Calculated properties

r2SCAN run on anatase TiO2 in I41/amd, -3% biaxial strain in the (100) plane finished: electron effective mass = 0.60 m_e; vs measured: unstrained TiO2 (anatase, I41/amd): electron mass 1 m_e (single crystal)
AM05 run on rock-salt CdTe in Fm-3m finished: density of states N(E) averaged over approximately EF ± 0.2 eV = 0.433 states/eV per atom, average Fermi velocity = 5.742 10⁵ m/s
PBEsol run on CsLaAsCl in R3m, rhombohedral finished: heat of formation = -1.49 eV atom⁻¹
r2SCAN run on Ir3Ge7-type Mo3Sb7, under 4 GPa pressure finished: cell volume per atom = 21.6 Å^3/atom
MACE-MPA-0 (machine-learned potential) run on RuCoSi2 in P21 finished: lowest optical-branch frequency at the BZ center (negative for an imaginary mode) = 135.0 1/cm
LDA run on Ag in Fm-3m finished: cell volume per atom = 16.1 Å^3/atom; vs measured: volume 17.06 Å³/atom (diffraction)
PET-OMAD-S (machine-learned potential) run on Ti2WN3 in I4/mmm, tetragonal finished: Hill-averaged shear modulus GH = 124.5 GPa, Young's modulus E in the Hill approximation = 328.4 GPa, stiffness matrix element C11 = 473.4 GPa, stiffness matrix element C12 = 299.8 GPa, stiffness matrix element C13 = 136.0 GPa, stiffness matrix element C33 = 625.4 GPa
PBEsol run on ReMoO6 in P4mm, tetragonal finished: lowest optical-branch frequency at the BZ center (negative for an imaginary mode) = 53.49 1/cm
LDA run on BaPbSn2O6 in P4/mmm finished: Hill-averaged shear modulus GH = 95.75 GPa, Young's modulus E in the Hill approximation = 242.0 GPa, stiffness matrix element C11 = 308.5 GPa, stiffness matrix element C12 = 103.7 GPa, stiffness matrix element C13 = 99.24 GPa
GLLB-SC run on Li8HfO6 in R-3, rhombohedral, biaxially strained by -1% in the (0001) plane (remark: doubtful) finished: electron effective mass = 0.69 m_e
r2SCAN run on HfNb2TiO8 in Pm, at 8 GPa finished: density of states N(E) averaged over approximately EF ± 0.4 eV = 0.418 states/eV per atom
r2SCAN+rVV10 run on GeBi2Se2Te2, 2D sheet (remark: doubtful) finished: EA = 5.69 eV